Calculated properties

TlDyP2Se6 (space group P21) by r2SCAN+rVV10 (remark: 4f moments left out) → magnetization M 0.0 μB per atom
Cs$_2$UZrO$_6$ (space group Fm$\bar{3}$m, #225) by LDA → formation energy -3.1 eV atom⁻¹
LiCaAlF$_6$ (space group P$\bar{3}$1c, #163) by r2SCAN+rVV10 → volume per atom 11 A^3/atom [measured: volume = 11.57 Å³/atom (diffraction)]
Rb$_2$NiCl$_6$ (space group I4/mmm, #139) by r2SCAN+rVV10 → formation energy -1.4 eV atom⁻¹
SrPd$_2$Si$_2$ (space group I4/mmm, #139) by PBEsol, fully quasi-harmonic → direction-averaged CLTE (PBEsol, full QHA, T = 300 K) 14.6 ppm/K
Mg4In3N (space group P-3m1) by r2SCAN → 300 K resistivity of 8-nm-wide square nanowires calculated with the r²SCAN functional 21.7 μΩ cm
Cs$_2$WO$_4$ (space group Fd$\bar{3}$m, #227) by r2SCAN → magnetization M 0.0 μB per atom
Ca3SnO (space group P63/mmc) by DD-r2SCANH with spin-orbit coupling → calculated bandgap 1.0 eV
Rb$_2$TeBr$_2$Cl$_4$ (space group I4/m, #87) by r2SCAN+rVV10 → volume per atom 31 A^3/atom
ZrNbS6 (space group Pm) by r2SCAN → formation energy -1.1 eV atom⁻¹
LaRuIr$_2$Si$_2$ (space group Cmmm, #65) by r2SCAN → magnetization M 0.0 μB per atom
CuGaI$_4$ (space group Pban, #50) by r2SCAN → electron effective mass for density of states calculations 0.35 mₑ, lightest principal electron mass 0.32 mₑ, heaviest principal electron mass 0.43 mₑ, splitting between the lowest and next conduction bands at the conduction band minimum 0.61 eV, m*$_{DOS}$,h 3.15 mₑ, hole effective mass in the lightest direction 1.04 mₑ